- Y$_{2}$ScAu$_{2}$ (P4/mbm, tetragonal), (101)-oriented surface, 11.8-Å-thick slab: HSE12 computed band gap 0.00 eV
- HfTe (P4/nmm, tetragonal), freestanding sheet, 1L nanosheet: DFT-r2SCAN computed band gap 0.00 eV
- Co$_{2}$NiCu$_{2}$ (I4mm, tetragonal), (110)-oriented surface, 6.9-Å-thick slab: DFT-HSE06 computed band gap 0.00 eV
- CaCo4In6 (I-42m), (100) surface, 9.9 Å film: DFT-PBEsol computed band gap 0.00 eV
- Sr$_{2}$Pd (I4/mcm, tetragonal), (101)-oriented surface, 12.7-Å-thick slab: DFT-HSE06 computed band gap 0.00 eV
- InAl$_{2}$N$_{3}$ (Imm2, orthorhombic), (010)-oriented surface, 14.6-Å-thick slab: DFT-HSE06 computed band gap 2.67 eV
- Ti2Ru3Ga (P4/mmm), (110) surface, 8.6 Å film: HSE12s computed band gap 0.00 eV
- MnP-type WP, (110)-oriented surface, 8.4-Å-thick slab: DFT-HSE06 computed band gap 0.00 eV; vs experiment: bulk WP (Pnma): band gap 0 eV (a metal, no gap)
- MgCoAs (Pnma, orthorhombic), (110)-oriented surface, 5.0-Å-thick slab: DFT-r2SCAN computed band gap 0.00 eV
- HfTiBi (Pnma, orthorhombic), (010)-oriented surface, 7.6-Å-thick slab: DFT-r2SCAN computed band gap 0.00 eV
- PbBiO$_{2}$F (P2$_{1}$/m, monoclinic), (001)-oriented surface, 14.4-Å-thick slab: DFT-HSE06 computed band gap 3.32 eV
- VMo4Si3, (101) film, about 11 Å thick (on the ordered crystal's own axes), with W for the outermost Mo: HISS computed band gap 0.00 eV
- In$_{2}$Se (P6$_{3}$/mmc, hexagonal): HSEsol+SOC computed band gap 0.00 eV
- ScGa2N3 (Cmc21), (110) surface, 9.7 Å film: DFT-PBEsol computed band gap 2.22 eV
- AlGa$_{3}$S$_{6}$ (Cm, monoclinic): DFT (LDA) computed band gap 2.56 eV
- MgSnGe2O6 (R3): HISS computed band gap 4.76 eV
- MgAl2GeO6 (C2/c): DFT-HSE06 computed band gap 4.59 eV
- SrAuBi (P6$_{3}$mc, hexagonal): HSEsol+SOC (remark: doubtful: the k-points may have missed a band edge, or a crossing of bands) computed band gap 0.42 eV
- NbWMo$_{2}$ (Immm, orthorhombic): DFT-HSE06 computed band gap 0.00 eV
- ZrRhCuSi$_{2}$ (I$\bar{4}$m2, tetragonal): DFT-PBEsol computed band gap 0.00 eV
- MnFe$_{3}$ (I4/mmm, tetragonal), (100)-oriented surface, 5.1-Å-thick slab: DFT-HSE06 computed band gap 0.00 eV
- HfTiMo$_{2}$N$_{4}$ (C2/m, monoclinic), (010)-oriented surface, 5.8-Å-thick slab: HISS computed band gap 0.00 eV
- RuIr$_{5}$ (Cmmm, orthorhombic), (100)-oriented surface, 7.6-Å-thick slab: DFT-HSE06 computed band gap 0.00 eV
- Sn$_{3}$AsTe$_{2}$ (I4/mmm, tetragonal), (110)-oriented surface, 12.1-Å-thick slab: DFT-HSE06 computed band gap 0.00 eV